DFT results

Formula & Space group & Case & observed & Method & Average volume per atom [Å³/atom] \\
\hline
Al1 Ga2 & I4/mmm & - & - & GGA-PBEsol & 17.1 \\
NaSrTiBiO6 & F-43m & - & - & MACE-MPA-0 (machine-learned potential) & 13.4 \\
Mg1 Pt4 Ta2 Zn1 & R-3m & - & - & r2SCAN+SOC & 16.0 \\
Ga1 O2 Sb1 Se1 & P4mm & - & - & GGA-PBEsol & 16.3 \\
ZnTe & R3m & - & ZnTe (F-43m): volume = 28.22 Å³/atom (diffraction) & r²SCAN & 28.6 \\
NiAl2 & C2/m & +0.75% biaxial strain in the (100) plane & - & PET-MAD-S 1.6 (machine-learned potential) & 13.4 \\
Al6 Pt1 Rh5 & Cmmm & - & - & GGA-PBEsol & 13.3 \\
Ag1 Sn1 Zr1 & P-62m & - & - & r²SCAN & 20.7 \\